- GeC (space group P63/mmc), sheet, 5 layers: HSE theoretical band gap 1.20 eV
- ordered Cd$_{0.5}$Zn$_{0.5}$Se (space group R3m, no. 160), (11-20) surface, 8.4 Å film: HSE06@PBE theoretical band gap 2.36 eV; vs experimental value: bulk Cd0.5Zn0.5Se (alloy, F-43m): band gap = 2.1 eV (experimental value quoted from Adachi's 2009 compilation)
- ordered Bi$_{2}$S$_{1.5}$Se$_{1.5}$ (space group Pm, no. 6), free-standing 2D crystal, 1 layer: LDA theoretical band gap 0.97 eV
- galena (PbS) (space group Fm-3m), (001) surface, 14.7 Å film: r²SCAN theoretical band gap 0.98 eV; vs experimental value: bulk PbS (galena, Fm-3m): band gap = 0.4 eV
- ordered Ge$_{0.5}$Si$_{0.5}$O$_{2}$ (space group C222$_{1}$, no. 20), (110) surface, 15.0 Å film: PBE0@PBE theoretical band gap 7.03 eV
- BaAg$_{2}$ZrO$_{4}$ (space group C2/m, no. 12): HSE06@PBE theoretical band gap 3.39 eV
- beta-PbO (space group Pbcm), sheet, 1 layer: r2SCAN+rVV10 theoretical band gap 3.15 eV; vs experimental value: bulk PbO (massicot (β), Pbcm): band gap = 2.8 eV (approximate value)
- Ta2C, (11-20) film, about 8 Å thick, with Hf for the outermost Ta: GGA-PBEsol theoretical band gap 0.00 eV
- α-SnO (space group P4/nmm, no. 129), free-standing 2D crystal, 2 layers: rev-vdW-DF2 theoretical band gap 1.22 eV; vs experimental value: SnO (P4/nmm): optical gap = 4.2 eV (nanostructure, 1 layer, electron energy-loss onset)
- WSSe (space group P-3m1, no. 164), free-standing 2D crystal, 4 layers: LDA theoretical band gap 0.90 eV; vs experimental value: WSSe (P3m1): optical gap = 1.9 eV (film, 1 layer, 0 K, photoluminescence)
- TiNiCu (space group I4mm, no. 107): GGA-PBEsol theoretical band gap 0.00 eV
- NbN (space group I4$_{1}$md, no. 109), (110) surface, 17.5 Å film: GGA-PBEsol theoretical band gap 0.25 eV; vs experimental value: bulk NbN (phase not stated): band gap = 0 eV (a metal, no gap)
- YZnAsO (space group P4/nmm), (100) surface, 7.9 Å film: HSE06@PBE theoretical band gap 1.61 eV; vs experimental value: bulk YZnAsO (P4/nmm): band gap = 1.9 eV (optical)
- NiAs2, (111) film, about 10 Å thick: GGA-PBEsol theoretical band gap 0.00 eV
- Fe$_{2}$Ni$_{3}$, (100)-oriented slab, about 7 Å thick ({211} on the underlying cubic axes): r²SCAN theoretical band gap 0.00 eV
- ordered AuZn$_{0.5}$Cd$_{0.5}$ (space group P2/m, no. 10): GGA-PBE theoretical band gap 0.00 eV
- NbVO$_{5}$ (space group Cm, no. 8), (010) surface, 7.4 Å film: r²SCAN theoretical band gap 2.35 eV
- NiSi, (010)-oriented slab, about 10 Å thick, with Pt for the outermost Ni: GGA-PBEsol theoretical band gap 0.00 eV
- AlGa3P4 (space group P-43m): PBE0 theoretical band gap 2.92 eV
- ordered ScTa$_{0.5}$Nb$_{0.5}$O$_{4}$ (space group C2, no. 5): HSE theoretical band gap 4.89 eV
- SrYCoO$_{4}$ (space group I4mm, no. 107), (100) surface, 5.5 Å film: GGA-PBEsol theoretical band gap 0.00 eV
- In$_{3}$P$_{2}$As (space group Cm, no. 8): GGA-PBE (remark: doubtful: the gap is so narrow that the bands may be crossed or inverted) theoretical band gap 0.05 eV
- SnCO$_{4}$ (space group I-4, no. 82), (100) surface, 9.7 Å film: GGA-PBE theoretical band gap 2.02 eV
- ordered Zn$_{0.5}$Cd$_{0.5}$O (space group P4/mmm, no. 123), (110) surface, 9.2 Å film: PBEsol+D4 theoretical band gap 0.00 eV